Computed values

Calculations on LiBSe2 (I-42d) (-1% uniaxial strain along [001]) with rSCAN yield a V/N of 17.7 Å^3/atom.
With DFT-HSE06, we obtain for Ca2Ag8BiSb (P-4m2, No. 115) a calculated energy gap of 0.00 eV.
Calculations on L10 TiRh with GW (G0W0@PBEsol) yield a DOS near EF (about ±0.2 eV) of 1.058 states/eV per atom and an average electron speed at the Fermi level of 3.734 10⁵ m/s.
Calculations on Heusler MnCo2Si (Fm-3m) (-2% biaxial strain in the (111) plane) with DFT-PBEsol yield a DOS near EF (about ±0.2 eV) of 0.299 states/eV per atom, an average electron speed at the Fermi level of 5.195 10⁵ m/s, a spin polarization around the Fermi energy of 93.65 %, a largest on-site spin moment of 2.908 Bohr magnetons, an E_strain of 14.49 meV atom⁻¹ and an average in-plane normal stress (+ tensile, − compressive) of -11.06 GPa. In the lab, unstrained MnCo2Si (L21, Fm-3m) shows an ordered moment of 3.6 μB (for Mn).
Calculations on BiPO4 (I4_1/a, No. 88) with DFT-PBEsol yield a V/N of 11.7 Å^3/atom. Measurements on BiPO4 (P21/m) find a volume of 13.44 Å³/atom (diffraction).
Calculations on Sc3Zr2Co2 (C2/m, No. 12) with PBEsol+DMFT yield a calculated energy gap of 0.00 eV.
Calculations on CaNi3CuB (P6/mmm, No. 191) with DFT-PBEsol yield an a-axis length of 5.035 Å, a c of 6.743 Å, a mass density of 6.516 g cm⁻³ and a ⟨dNN⟩ of 2.223 Å.
With PET-OMat-S (machine-learned potential), we obtain for PbCdSnS3 (Imm2, No. 44) a lowest optical-branch frequency at the BZ center (negative for an imaginary mode) of -93.06 1/cm.
Calculations on TaIr3Al2 (P4/mmm) with DFT-PBEsol yield a lowest optical-branch frequency at the BZ center (negative for an imaginary mode) of 90.91 1/cm.
With SCAN, we obtain for Nb3TiSi2Sn2 (P-3m1) (P-3m1 order with 5% unlike pairs) (remark: doubtful: it includes the strain energy of another functional's geometry) a ΔE relative to the P3m1 configuration of -0.817 meV atom⁻¹.
With rSCAN, we obtain for Ba4CuAuBi2 (P4/mmm, No. 123) a V/N of 36.3 Å^3/atom.
With DFT-r2SCAN, we obtain for Ga2Al3InN6 (P1, No. 1) a calculated energy gap of 2.67 eV.
With DFT (LDA), we obtain for Zn2Ge3O8 (C2/m) a V/N of 10.1 Å^3/atom. Experimentally, Zn2Ge3O8 (P4332) has a volume of 10.65 Å³/atom (diffraction).
With DFT (LDA), we obtain for GaAlPSb (P3m1, No. 156) (+1.12% shear strain between [0001] and [11-20]) (remark: without LO-TO splitting) a maximum zone-center phonon frequency (no LO-TO splitting) of 423 1/cm.
With DFT-r2SCAN, we obtain for PuSn (Fm-3m) (remark: not the ground state) a V/N of 32.3 Å^3/atom.
Calculations on FeCoF6 (R-3, No. 148) with DFT-HSE06 yield a largest on-site spin moment of 4.242 Bohr magnetons.